Task: estimate the r²SCAN result for CsGa$_7$ in R$\bar{3}$m (+2% uniaxial strain parallel to [0001]).
Answer: unit-cell parameter a 6.620 angstrom, unit-cell parameter c 29.53 angstrom, ρ$_{calc}$ 5.521 g/cm³, mean NN distance 2.739 angstrom, minimum distance from Cs to its nearest neighbors 3.839 angstrom and longest Cs–neighbour distance in the first coordination sphere 4.376 angstrom
In experiments on unstrained CsGa7 (R-3m), a = 6.62, c = 29.045 Å (diffraction).

Task: estimate the PBE result for VNbO4 in P21/c (spins ferromagnetic).
Answer: unit-cell parameter a 5.590 angstrom, cell length b 4.743 angstrom, unit-cell parameter c 5.604 angstrom, ρ$_{calc}$ 5.151 g/cm³, mean NN distance 1.997 angstrom and lattice angle β of the conventional cell 115.6 °

Task: estimate the PBEsol result for Zr10CrSb5 in I422 (-1% uniaxial strain along [110]).
Answer: unit-cell parameter a 11.03 angstrom, unit-cell parameter c 5.502 angstrom, ρ$_{calc}$ 7.805 g/cm³, mean NN distance 2.823 angstrom, minimum distance from Sb to its nearest neighbors 2.751 angstrom and longest Sb–neighbour distance in the first coordination sphere 3.269 angstrom

Task: estimate the PBE result for Al$_2$AsGa$_2$Sb$_3$ in R3m (+0.5% (11$\bar{2}$0) biaxial strain).
Answer: unit-cell parameter a 4.348 angstrom, unit-cell parameter c 42.22 angstrom, ρ$_{calc}$ 4.584 g/cm³, mean NN distance 2.619 angstrom, minimum distance from Ga to its nearest neighbors 2.507 angstrom and longest Ga–neighbour distance in the first coordination sphere 2.690 angstrom

Task: estimate the PBE result for ordered Hf$_{0.25}$Zr$_{0.75}$O$_2$ in C222 (+1.5% (001) biaxial strain).
Answer: unit-cell parameter a 5.782 angstrom, cell length b 10.89 angstrom, unit-cell parameter c 5.590 angstrom, ρ$_{calc}$ 5.473 g/cm³, mean NN distance 2.082 angstrom and minimum distance from Hf to its nearest neighbors 2.078 angstrom

Task: estimate the PBEsol result for MoSi$_6$W$_2$ in C2/m.
Answer: unit-cell parameter a 8.451 angstrom, cell length b 3.198 angstrom, unit-cell parameter c 9.606 angstrom, ρ$_{calc}$ 8.737 g/cm³, mean NN distance 2.592 angstrom and lattice angle β of the conventional cell 112.3 °

Q: What does r²SCAN give for Sn2SiGeTe8 in Pmmm?
A: The unit-cell parameter a is 4.254 angstrom, the cell length b is 9.514 angstrom, the unit-cell parameter c is 9.716 angstrom, the ρ$_{calc}$ is 5.739 g/cm³ and the mean NN distance is 2.805 angstrom.

Q: What does PBE give for O$_2$SnZn in P3m1 (under 10 GPa pressure)?
A: The unit-cell parameter a is 3.198 angstrom, the unit-cell parameter c is 12.37 angstrom, the ρ$_{calc}$ is 6.553 g/cm³, the mean NN distance is 2.066 angstrom and the ⟨d$_{NN}$⟩ (Sn site, 4-fold coordination) is 2.265 angstrom.

Q: What does PBE give for Hg$_2$Te$_3$Zn in C2 (+0.5% uniaxial strain parallel to [100])?
A: The unit-cell parameter a is 7.555 angstrom, the cell length b is 4.898 angstrom, the unit-cell parameter c is 10.35 angstrom, the ρ$_{calc}$ is 7.387 g/cm³, the mean NN distance is 2.712 angstrom and the minimum distance from Te to its nearest neighbors is 2.687 angstrom.

Q: What does PBEsol give for ordered AlP$_{0.5}$As$_{0.5}$ in P3m1?
A: The unit-cell parameter a is 3.933 angstrom, the unit-cell parameter c is 19.40 angstrom, the ρ$_{calc}$ is 3.064 g/cm³, the mean NN distance is 2.399 angstrom, the minimum distance from P to its nearest neighbors is 2.378 angstrom and the longest P–neighbour distance in the first coordination sphere is 2.394 angstrom.

Q: What does PBE give for MgO$_6$ReSr$_2$ in Fm$\bar{3}$m?
A: The unit-cell parameter a is 7.973 angstrom, the ρ$_{calc}$ is 6.314 g/cm³ and the mean NN distance is 2.123 angstrom.

Task: estimate the LDA result for PbSnSTe in Pmm2 (-0.5% biaxial strain in the (001) plane).
Answer: unit-cell parameter a 4.240 angstrom, cell length b 6.039 angstrom, unit-cell parameter c 4.528 angstrom, ρ$_{calc}$ 6.956 g/cm³, mean NN distance 2.876 angstrom and minimum distance from S to its nearest neighbors 2.716 angstrom